Bi2TaVO8 [P2/c] by LC-ωPBE -> theoretical band gap 8.9 eV
Mg3Zn3Se2Te4 [P3m1, no. 156] by PBEsol -> formation energy -0.7 eV/atom
Li8SnSiO8 [Amm2, no. 38] by MACE-MPA-0 (machine-learned potential) -> bulk modulus 83 GPa
double perovskite Ba2YNbO6, (001) in-plane biaxial strain of +0.8% by r²SCAN (remark: without LO-TO splitting) -> highest zone-center phonon frequency 796 cm-1; vs experiment: unstrained Ba2YNbO6 (Fm-3m): highest zone-centre phonon 806 cm⁻¹ (powder, Raman)
C34H16 [P21/c, no. 14] by SCAN+rVV10 -> mean electron effective mass 1.40 m_e
In2AsSb2P5 [I-4m2, no. 119], cell parameters taken from In2AsAl2P5 by HSE06 -> theoretical band gap 0.0 eV
Cu3PS4 [I-42m, no. 121] by r²SCAN -> lattice constant a 5.187 Å, lattice constant c 10.19 Å, density 4.239 g/cm³, mean distance to the nearest neighbour 2.162 Å
B7NP6 [I-4m2, no. 119] by HSE12s -> theoretical smallest direct gap 1.285 eV
CuS [P63mc, no. 186] by TM (remark: doubtful) -> energy relative to the C2/m structure 25.03 meV/atom
MnCu5As [P4/mmm, no. 123] by LDA -> net magnetic moment 0.6 μB/atom
ZrPtSi [P63mc, no. 186] by LDA -> density of states within about 0.2 eV of the Fermi level 0.255 states/eV per atom
Ir2CoPdSi2 [P3m1], -3% biaxial strain in the (0001) plane, other dimensions held by HSE06 -> theoretical band gap 0.0 eV
AlB2-type CrB2, +3% biaxial (0001) strain at constant perpendicular cell length by PET-OMat-S (machine-learned potential) -> lowest optical phonon at the zone centre (negative if imaginary) 386.5 cm⁻¹
Hf2Ta3Si4 [P21/c, no. 14] by optB88-vdW (remark: doubtful: it includes the strain energy of another functional's geometry) -> formation energy -0.7 eV/atom
Zr2CoPtSi2 [C2/m, no. 12] by LDA -> density of states within about 0.2 eV of the Fermi level 0.504 states/eV per atom
Tm3PbB [Pm-3m] by MVS -> density of states within about 0.2 eV of the Fermi level 1.907 states/eV per atom, spin polarisation near the Fermi level -88.70 %, largest spin moment on one atom 2.559 μB
Al4Ti3C6 [R-3m, no. 166] by r²SCAN -> volume 11 Å³/atom
cubic perovskite CaCrO3 by SCAN+rVV10 (remark: not the ground state) -> net magnetic moment 0.4 μB/atom
Hf6Zn4InPb [I4/mmm], +3% biaxial strain in the (001) plane by SCAN+rVV10 -> density of states within about 0.4 eV of the Fermi level 0.726 states/eV per atom
SrTa4O11 [P6322, no. 182], under an applied pressure of 12 GPa by HSE06 -> lattice constant a 6.118 Å, lattice constant c 12.16 Å, density 8.321 g/cm³, mean distance to the nearest neighbour 1.986 Å, shortest distance from O to its first shell of neighbours 1.936 Å, longest distance from O to its first shell of neighbours 2.013 Å; vs experiment: SrTa4O11 (P6322) at ambient pressure: a = 6.254, c = 12.332 Å (295 K, diffraction)
Fe2ZnAl [I4/mmm, no. 139], spin-paired calculation by r²SCAN -> density of states within about 0.4 eV of the Fermi level 1.420 states/eV per atom, energy relative to the ferromagnetic start 869.0 meV per Fe atom
Sr2HfPtO6 [Fm-3m, no. 225], under an applied pressure of 10 GPa by HSE06 -> theoretical band gap 4.0 eV
Cd3ZnS2Te2 [R3m], +1% biaxial strain in the (0001) plane by LDA -> theoretical band gap 0.0 eV
Bi4Sb2Se9 [Cm, no. 8] by rev-vdW-DF2 -> volume 28 Å³/atom